Simulation summary

Crystal  Space group  Case  Functional  Remark  Result  measured
Sc2GeTe  R3m  (11-20) surface, 4.0 Å film  MS-B86bl  -  ionization potential 3.9 eV  -
cotunnite HfO₂  -  -  HSE  -  calculated widest gap near the Fermi level 4.924 eV; calculated gap between filled and empty levels 4.924 eV  HfO2 (phase not stated): band gap = 5.8 eV
Bi₃InSb₂Te₉  -  two-dimensional crystal  r2SCAN+rVV10  doubtful  electron affinity 4.5 eV  -
Ir₂Si (iridium silicide)  Fm3̄m, No. 225  (311)-oriented surface, slab thickness = 11.8 Å  r²SCAN  -  density of states within about 0.2 eV of the Fermi level 0.801 states/eV per atom  -
SrNiSi (strontium nickel silicide)  P2₁3, No. 198  -  GGA-PBEsol  -  volume 20 Å³/atom  -
Mo2IrCo  P4/mmm  -  GGA-PBEsol  -  density of states within about 0.2 eV of the Fermi level 0.683 states/eV per atom; mean Fermi velocity 4.831 10⁵ m/s; shear modulus (Hill average) 162.7 GPa; Young's modulus (Hill average) 415.1 GPa; elastic constant C11 606.0 GPa; elastic constant C12 101.5 GPa  -
KBr₂ (potassium bromide)  C2/m, No. 12  (010)-oriented surface, slab thickness = 4.9 Å  HSEsol  -  ionization potential 7.1 eV  -
ScAl₂N₃ (scandium aluminum nitride)  Cm, No. 8  neutral interstitial F atom, calculated in a cell of 36 atoms  TPSS  -  calculated widest gap near the Fermi level 2.855 eV; calculated gap between filled and empty levels 0.521 eV  -
intermetallic Ru₃CuAl₈ (010) surface  Immm, No. 71  slab thickness = 8.3 Å  HISS  doubtful: it includes the strain energy of another functional's geometry  surface energy 1.8 J/m2  -
CsNaTiO₃ (cesium sodium titanium oxide)  Cmcm, No. 63  O-site H (6-fold site), substituted fraction x = 1/18  HSE  -  substitution energy 4.9 eV  -
Zn3V2O8  Cmce  -  HSE  -  calculated widest gap near the Fermi level 4.298 eV; calculated gap between filled and empty levels 4.298 eV  band gap = 2.96 eV (powder, UV-vis absorption edge with integrating sphere)
powellite (CaMoO₄)  -  -  B3PW91  -  calculated widest gap near the Fermi level 5.159 eV; calculated gap between filled and empty levels 5.159 eV  band gap = 3.87 eV (powder, optical band gap)